Calculated properties

When Pd5Zn21 (Fmm2) is calculated with r²SCAN, the rigidity modulus is 62 GPa and the modulus of elasticity in tension is 159 GPa.
When Pa3Ge (Pm-3m) is calculated with r²SCAN, the rigidity modulus is 59 GPa and the modulus of elasticity in tension is 152 GPa.
When Zn2P2O7 (C2/c) is calculated with r²SCAN, the rigidity modulus is 48 GPa and the modulus of elasticity in tension is 119 GPa.
We ran r²SCAN on CsRh4GeSiAs (P4/mmm) and found that its rigidity modulus is 36 GPa and its modulus of elasticity in tension is 90 GPa.
We ran r2SCAN+rVV10 on ordered Mg0.25Zn2.75Ni2Ge (Cm) and found that its rigidity modulus is 47 GPa and its modulus of elasticity in tension is 126 GPa.
When Mn2Bi (Cmcm) is calculated with r²SCAN, the rigidity modulus is 20 GPa and the modulus of elasticity in tension is 49 GPa.
When TbLu3Fe4Si8 (Pm) is calculated with r²SCAN, the rigidity modulus is 76 GPa and the modulus of elasticity in tension is 192 GPa.
We ran r2SCAN+rVV10 on GdMg7Hg24SbTe31 (R3m) and found that its rigidity modulus is 13 GPa and its modulus of elasticity in tension is 35 GPa.
When ScNbC2 (R-3m) is calculated with r2SCAN+rVV10, the rigidity modulus is 178 GPa and the modulus of elasticity in tension is 428 GPa.
When Cs2NaGdH4F2 (I4/mmm) is calculated with r2SCAN+rVV10, the rigidity modulus is 17 GPa and the modulus of elasticity in tension is 41 GPa.
We ran r2SCAN+rVV10 on LaZn2AlSi (Imm2) and found that its rigidity modulus is 56 GPa and its modulus of elasticity in tension is 137 GPa.
When Ta2CdC (P-3m1) is calculated with PBEsol, the rigidity modulus is 96 GPa and the modulus of elasticity in tension is 244 GPa.
When BaSrCoUO6 (P21) is calculated with r2SCAN+U, the rigidity modulus is 47 GPa and the modulus of elasticity in tension is 124 GPa.
When Ti7MoN8 (Fm-3m) is calculated with r²SCAN, the rigidity modulus is 191 GPa and the modulus of elasticity in tension is 474 GPa.
We ran PBEsol on K2Nb3Se6 (P63/mcm) and found that its rigidity modulus is 29 GPa and its modulus of elasticity in tension is 72 GPa.
We ran r²SCAN on Li4Sc3Zr7Ir8Cu3Sn6Sb4 (P2) and found that its rigidity modulus is 68 GPa and its modulus of elasticity in tension is 174 GPa.
We ran PBEsol on Mg3Pd6Ga2Sb (I4/mmm) and found that its rigidity modulus is 28 GPa and its modulus of elasticity in tension is 77 GPa.
When RbSc7Ta2B16O2 (P2/m) is calculated with r2SCAN+rVV10, the rigidity modulus is 175 GPa and the modulus of elasticity in tension is 407 GPa.
When ZrNb3N4 (Pm-3m) is calculated with r²SCAN, the rigidity modulus is 145 GPa and the modulus of elasticity in tension is 377 GPa.
We ran r²SCAN on Sr2Ru2O7 (Fd-3m) and found that its rigidity modulus is 87 GPa and its modulus of elasticity in tension is 222 GPa.
When Mn40Fe15P (P1) is calculated with r²SCAN, the rigidity modulus is 55 GPa and the modulus of elasticity in tension is 136 GPa.
When Ca7La4Ge6 (C2/m) is calculated with r²SCAN, the rigidity modulus is 27 GPa and the modulus of elasticity in tension is 67 GPa.
When K2La4O4Te3 (I4/mmm) is calculated with r²SCAN, the rigidity modulus is 26 GPa and the modulus of elasticity in tension is 65 GPa.
We ran r²SCAN on In2HfO5 (Cmcm) and found that its rigidity modulus is 55 GPa and its modulus of elasticity in tension is 148 GPa.
We ran r2SCAN+rVV10 on CsSc17Hf8Se28S14 (C2/m) and found that its rigidity modulus is 17 GPa and its modulus of elasticity in tension is 41 GPa.
We ran PBEsol on Ta3VAsP3 (Pmm2) and found that its rigidity modulus is 118 GPa and its modulus of elasticity in tension is 297 GPa.
When Gd2Zr2O7 (Cc) is calculated with r²SCAN, the rigidity modulus is 78 GPa and the modulus of elasticity in tension is 205 GPa. When Gd2Zr2O7 (Fd-3m) is measured, the shear modulus is 92 GPa (ultrasonic pulse-echo) and the Young's modulus is 205 GPa (powder).
We ran r2SCAN+rVV10 on ZrWMoO8 (P21) and found that its rigidity modulus is 52 GPa and its modulus of elasticity in tension is 128 GPa.
When Tl2Cr3O12 (P21/c) is calculated with r2SCAN+U, the rigidity modulus is 15 GPa and the modulus of elasticity in tension is 36 GPa.
We ran r2SCAN+U on GaMoO3 (R-3) and found that its rigidity modulus is 81 GPa and its modulus of elasticity in tension is 217 GPa.
When Cu6Sn5 (C2/m) is calculated with PBEsol, the rigidity modulus is 40 GPa and the modulus of elasticity in tension is 104 GPa. In experiments on Cu6Sn5 (C2/c), the shear modulus is 35.9 GPa (ultrasonic pulse-echo) and the Young's modulus is 112.3 GPa (nanoindentation).
When Pt3Cu4Be16Ge (I-42m) is calculated with r²SCAN, the rigidity modulus is 127 GPa and the modulus of elasticity in tension is 302 GPa.